Formula, Space group, System, Theory, Remark, Result, measured
Pd2Au2Cu, C2/m, "Cd substituting for Pd (next to 7 Au, 3 Cu and 2 Pd), 8.33% Cd", DFT-r2SCAN, "doubtful: the average over energy may be far from the value at the Fermi level itself, and can even change the other way", density of states within about 0.4 eV of the Fermi level 0.396 states/eV per atom, -
Ni2PTe2, P63/mmc, "aluminum replacing nickel, 1 out of 12", HSE06+D3(BJ), doubtful, substitution energy -0.09 eV, -
YRh3P, I4mm, "neutral P interstitial, 25-atom cell, from the pure elements", DFT-HSE06, doubtful: it includes the strain energy of another functional's geometry, formation energy -0.23 eV, -
CrKS2, R3m, "magnesium replacing chromium, 1 out of 7", DFT-r2SCAN, -, lattice constant a 3.640 Å; lattice constant c 21.64 Å; mean distance from the doped site to its 6 nearest neighbours 2.590 Å; change in volume per atom 1.034 %, -
BiPd3, Pmma, "neutral vacancy on the palladium sublattice (site 3 of 4), Bi-rich case, periodic cell with 32 atoms", DFT-PBEsol, -, formation energy 0.38 eV, -
Zn3Cd4SeTe6, R3m, "neutral tellurium-on-cadmium antisite (site 1 of 4), 42-atom host supercell", DFT-HSE06, -, theoretical widest gap near the Fermi level 1.077 eV; theoretical gap between filled and empty levels 1.077 eV, -
Al2AuPt, P21/c, -, r2SCAN+SOC, doubtful: it includes the strain energy of another functional's geometry, formation energy -0.74 eV per atom, -
Cs2SbSnH, P-1, -, DSH, -, theoretical widest gap near the Fermi level 1.237 eV; theoretical gap between filled and empty levels 1.237 eV, -
Ti2TaMo2, R-3m, "(0001) surface, 9.2 Å film", EAM (force field), -, surface energy 1.71 J/m², -
Cu3Y3Cd2Mg, Amm2, -, DFT-r2SCAN, -, volume 20.8 Å³ per atom, -
Nb3LiO8, P21/m, -, DFT-r2SCAN, -, theoretical widest gap near the Fermi level 3.134 eV; theoretical gap between filled and empty levels 3.134 eV, "Nb3LiO8 (P21/c): band gap 3.76 eV (powder, diffuse reflectance)"
In2Ga2Se3Te, -, sheet, DFT-r2SCAN, doubtful, electron affinity 4.38 eV, -